Calculated properties

formula & symmetry & case & measured & theory & remark & result \\
\hline
Ag$_{3}$Cu$_{2}$NiSn$_{2}$ & Pm & - & - & PET-OMat-S (machine-learned potential) & - & E$_{f}$ 0.0 eV per atom \\
AlB$_{2}$As$_{3}$ & Amm2 & - & - & PET-OMat-S (machine-learned potential) & doubtful: it includes the strain energy of another functional's geometry & E$_{f}$ 0.6 eV per atom \\
CsW3Cl9 & P-3 & +1.6% biaxial strain in the (0001) plane & - & r2SCAN meta-GGA & - & cell parameter a 9.807 Å; lattice constant c 8.497 Å; mass per unit volume 4.709 g/cm3; average nearest-neighbor distance ⟨d$_{NN}$⟩ 2.515 Å; shortest Cs nearest-neighbour distance 3.517 Å; longest Cs–X distance (X = first-shell neighbor) 3.518 Å \\
HfZrN & Pm & - & - & r2SCAN meta-GGA & - & E$_{f}$ -1.4 eV per atom \\
GeBiInTe4 & - & sheet, +0.5% biaxial strain in its plane & - & DFT (PBE) & doubtful & E$_{vac}$ − E$_{VBM}$ 5.0 eV \\
cinnabar CdTe & - & - & - & MACE-MPA-0 (machine-learned potential) & - & total energy with respect to the NaCl-type structure -74.27 meV/atom \\
CrTiCN & Pmmm & - & - & DFT (PBE) & - & average volume per atom 9 Å^3/atom \\
ordered In$_{0.8}$Al$_{0.2}$As & R3m & - & - & LAK & - & average volume per atom 29 Å^3/atom \\
ordered PbS$_{0.5}$Se$_{0.5}$ & P4/mmm & - & - & DFT (PBE) & - & total energy with respect to the Pmm2 structure 0.79 meV/atom \\
Ba$_{2}$FeAl$_{2}$O$_{6}$ & C2/m & - & - & PBE+U & - & cell parameter a 10.03 Å; b-axis lattice constant 5.882 Å; lattice constant c 6.177 Å; β angle of the conventional unit cell 114.1 degrees \\
Ti$_{3}$Ni$_{3}$Al$_{2}$ & Pm & uniaxially strained by +2% along [001], zero transverse strain & - & DFT (PBE) & - & average DOS within approximately ±0.2 eV of the Fermi level 0.896 states/eV per atom \\
ordered Hf$_{0.5}$Ti$_{0.5}$O$_{2}$ & Pc & - & - & DFT (PBEsol) & - & shortest Ti nearest-neighbour distance 1.832 Å; longest Ti–X distance (X = first-shell neighbor) 2.172 Å \\
mawbyite (H$_{2}$PbFe$_{2}$As$_{2}$O$_{10}$) & - & - & volume = 11.50 Å³/atom (diffraction) & DFT (PBE) & - & average volume per atom 12 Å^3/atom \\
LaRbS2 & R-3m & (10-10)-plane biaxial strain: +1.2% & - & PET-OMAD-S (machine-learned potential) & - & ΔE vs. the undeformed cell 1.527 meV/atom; mean in-plane stress σ$_{∥}$ (positive = tensile) 0.679 GPa \\
NbGa$_{2}$ & I4/mmm & under an applied pressure of 9 GPa & - & DFT (PBEsol) & - & cell parameter a 3.094 Å; lattice constant c 9.476 Å; mass per unit volume 8.508 g/cm3; average nearest-neighbor distance ⟨d$_{NN}$⟩ 2.651 Å; average nearest-neighbor distance at the 14-coordinate Ga site 2.870 Å \\
In$_{7}$P$_{6}$As & Imm2 & - & - & PET-OMat-S (machine-learned potential) & - & arithmetic mean of the Voigt and Reuss shear moduli 30.40 GPa; E$_{VRH}$ 77.32 GPa \\